Simulation summary

Task: estimate the MACE-MPA-0+D3(BJ) (machine-learned potential) result for LiNaN2O6 in R-3.
Answer: atomic volume 11 Å3/atom

Q: What does DFT-r2SCAN give for Al2In2CdZnO8 in Imm2?
A: The atomic volume is 12 Å3/atom.

Task: estimate the DFT-PBE result for Ge2Sb2SeTe4 in Cm.
Answer: atomic volume 31 Å3/atom

Task: estimate the PET-OMat-S (machine-learned potential) result for Ga2NiLa in Cmmm.
Answer: atomic volume 20 Å3/atom

Task: estimate the SevenNet-0 (machine-learned potential) result for SrRbCO3F in P-6m2.
Answer: atomic volume 17 Å3/atom
As measured, it has a volume of 16.65 Å³/atom (293 K, diffraction).

Q: What does DFT-PBEsol give for tetrataenite (FeNi)?
A: The atomic volume is 11 Å3/atom.
Measurements on FeNi (P4/mmm) find a volume of 11.49 Å³/atom (diffraction).

Q: What does CHGNet 0.3.0+D3(BJ) (machine-learned potential) give for beta-NaFeO2-type MgSiN2?
A: The atomic volume is 11 Å3/atom.

Q: What does PET-OMat-S (machine-learned potential) give for GaBAl2N4 in Pm?
A: The atomic volume is 10 Å3/atom.

Q: What does PET-OMAD-S (machine-learned potential) give for AlGa2P3 in I-4m2?
A: The atomic volume is 20 Å3/atom.

Q: What does DFT-r2SCAN give for InAl2NP2 in Pm?
A: The atomic volume is 18 Å3/atom.

Task: estimate the DFT (LDA) result for Ge2Sc2Te5 in P-3m1.
Answer: atomic volume 27 Å3/atom

Task: estimate the DFT-PBE result for PdPtFe in P1.
Answer: atomic volume 15 Å3/atom

Q: What does DFT-PBEsol give for Sn2AuCu2Ag in I4mm?
A: The atomic volume is 18 Å3/atom.

Task: estimate the DFT-PBE result for ZrHfS4 in Imma.
Answer: atomic volume 24 Å3/atom

Q: What does DFT-PBEsol give for AlTaO4 in P2/c?
A: The atomic volume is 10 Å3/atom.
Experiment gives AlTaO4 (C2/m) a volume of 11.73 Å³/atom (diffraction).

Task: estimate the PET-OMAD-S (machine-learned potential) result for AlGa2As3 in Cm.
Answer: atomic volume 23 Å3/atom

Q: What does DFT-PBEsol give for InScGeSiO7 in P1?
A: The atomic volume is 12 Å3/atom.

Q: What does MACE-MPA-0 (machine-learned potential) give for AuCsICl2 in Fmmm?
A: The atomic volume is 38 Å3/atom.

Q: What does DFT-r2SCAN give for Ga3In2As4Sb in R3m?
A: The atomic volume is 26 Å3/atom.

Task: estimate the DFT (LDA) result for LT-PtTiGe.
Answer: atomic volume 17 Å3/atom

Task: estimate the DFT-PBEsol result for Ca12Si3GeO4 in Pmm2.
Answer: atomic volume 20 Å3/atom

Q: What does PET-OMAD-S (machine-learned potential) give for CaPd2Ge2 in I4/mmm?
A: The atomic volume is 18 Å3/atom.

Q: What does SevenNet-0 (machine-learned potential) give for SiGe3O8 in P3m1?
A: The atomic volume is 20 Å3/atom.

Q: What does PET-OMat-S (machine-learned potential) give for manganosite (MnO) (remark: not the ground state)?
A: The atomic volume is 12 Å3/atom.
In the lab, it shows a volume of 10.98 Å³/atom (diffraction).